DFT results

compound & space group & theory & remark & result & expt. \\
\hline
schafarzikite-type MnSb$_2$O$_4$ & - & r²SCAN & - & maximum atomic magnetic moment μ$_{max}$ 4.14 Bohr magnetons; saturation magnetisation μ_0M_s 0.00 T; magnetic energy difference ΔE = E$_{other}$ − E$_{FM}$ (lowest-energy other order) -39 meV per magnetic atom & ordered moment = 4.32 μB (for Mn, 5 K, neutron powder diffraction) \\
La$_3$Yb & #139 & r²SCAN & - & maximum atomic magnetic moment μ$_{max}$ 0.30 Bohr magnetons; saturation magnetisation μ_0M_s 0.00 T; abs(P(E$_F$)) 0.0 %; magnetic energy difference ΔE = E$_{other}$ − E$_{FM}$ (lowest-energy other order) -4 meV per magnetic atom & - \\
Cs2MnGeCl6 & Amm2 & r²SCAN+rVV10 & - & maximum atomic magnetic moment μ$_{max}$ 4.38 Bohr magnetons; saturation magnetisation μ_0M_s 0.00 T; magnetic energy difference ΔE = E$_{other}$ − E$_{FM}$ (lowest-energy other order) -36 meV per magnetic atom & - \\
Mn$_2$Co$_2$C & #123 & PBE & - & maximum atomic magnetic moment μ$_{max}$ 3.59 Bohr magnetons; saturation magnetisation μ_0M_s 0.55 T; abs(P(E$_F$)) 9 %; magnetic energy difference ΔE = E$_{other}$ − E$_{FM}$ (lowest-energy other order) -140 meV per magnetic atom & - \\
KNi$_2$Te$_2$ & #139 & r²SCAN+rVV10 & the magnetic order is undecided & maximum atomic magnetic moment μ$_{max}$ 0.65 Bohr magnetons; saturation magnetisation μ_0M_s 0.00 T; abs(P(E$_F$)) 0.0 %; magnetic energy difference ΔE = E$_{other}$ − E$_{FM}$ (lowest-energy other order) -1 meV per magnetic atom & - \\
Ca$_3$N & #148 & r²SCAN & the magnetic order is undecided & maximum atomic magnetic moment μ$_{max}$ 0.02 Bohr magnetons; saturation magnetisation μ_0M_s 0.03 T; abs(P(E$_F$)) 10 % & - \\
LaFe$_2$P$_2$ & #139 & r²SCAN & - & maximum atomic magnetic moment μ$_{max}$ 2.34 Bohr magnetons; saturation magnetisation μ_0M_s 0.00 T; abs(P(E$_F$)) 0.0 %; magnetic energy difference ΔE = E$_{other}$ − E$_{FM}$ (lowest-energy other order) -107 meV per magnetic atom & - \\
Sc$_9$B$_4$C$_3$ & #166 & r²SCAN & - & maximum atomic magnetic moment μ$_{max}$ 0.07 Bohr magnetons; saturation magnetisation μ_0M_s 0.01 T; abs(P(E$_F$)) 5 %; magnetic energy difference ΔE = E$_{other}$ − E$_{FM}$ (lowest-energy other order) 5 meV per magnetic atom & - \\
rutile NiF2 & P42/mnm & r²SCAN+U & - & maximum atomic magnetic moment μ$_{max}$ 1.75 Bohr magnetons; saturation magnetisation μ_0M_s 0.00 T; magnetic energy difference ΔE = E$_{other}$ − E$_{FM}$ (lowest-energy other order) -20 meV per magnetic atom & ordered moment = 2 μB (tetragonal, for Ni, 23 K) \\
Cs2CrCl6 & Fm-3m & r²SCAN+rVV10 & the magnetic order is undecided & maximum atomic magnetic moment μ$_{max}$ 1.96 Bohr magnetons; saturation magnetisation μ_0M_s 0.00 T & - \\
lithium iron molybdenum oxide (Li3FeMoO5) & P1 & r²SCAN & the magnetic order is undecided & maximum atomic magnetic moment μ$_{max}$ 3.85 Bohr magnetons; magnetic energy difference ΔE = E$_{other}$ − E$_{FM}$ (lowest-energy other order) -28 meV per magnetic atom & - \\
Lu4YNiCu2 & P4/mmm & r²SCAN & the magnetic order is undecided & maximum atomic magnetic moment μ$_{max}$ 0.20 Bohr magnetons; saturation magnetisation μ_0M_s 0.04 T; abs(P(E$_F$)) 9 %; magnetic energy difference ΔE = E$_{other}$ − E$_{FM}$ (lowest-energy other order) 4 meV per magnetic atom & - \\